DFT results

Formula  Space group  System  lab value  Functional  V/N [Å^3/atom]
BeCd4SSe4  R3m  -  -  GGA-PBEsol  25
LiSn2I5  C2  -  -  r²SCAN  40
In4P3Bi  P-43m  -  -  MACE-MPA-0 (machine-learned potential)  30
infinite-layer SrCuO2  P4/mmm  -0.8% biaxial strain in the (001) plane  -  optPBE-vdW  14
ordered Hf0.5Zr0.5O2  P-42_1m  -  -  GGA-PBEsol  13
φ-AgIn2  I4/mcm  at 1 GPa  AgIn2 (I4/mcm) at ambient pressure: volume = 22.17 Å³/atom (diffraction)  HSE  22
TiAl3-type VPt3  -  +3% equibiaxial strain in (100)  unstrained VPt3 (I4/mmm): volume = 14.58 Å³/atom (diffraction)  r²SCAN  15
Sc2ZrInO  P4/mmm  -  -  r²SCAN  18
Ti4Ta3VMn2  Amm2  -  -  GGA-PBEsol  15
Cs2MgCl4  I4/mmm  -  Cs2MgCl4 (Pnma): volume = 34.72 Å³/atom (diffraction)  r²SCAN+D3(BJ)  31
CN  Pnnm  -0.5% equibiaxial strain in (010)  -  PET-OMAD-S (machine-learned potential)  6
ordered ScTe0.5S0.5  R3m  -  -  HSE  21
CdHgSeTe  P3m1  -  -  PET-OMat-S (machine-learned potential)  33
FeB  P-6m2  +0.75% equibiaxial strain in (11-20)  unstrained FeB (Pnma): volume = 8.23 Å³/atom (300 K, diffraction)  DFT-LDA  8
Rb2MnF4  I4/mmm  -  -  GGA-PBEsol  17
PtNi2Si4  R-3m  at 6 GPa  -  GGA-PBEsol  13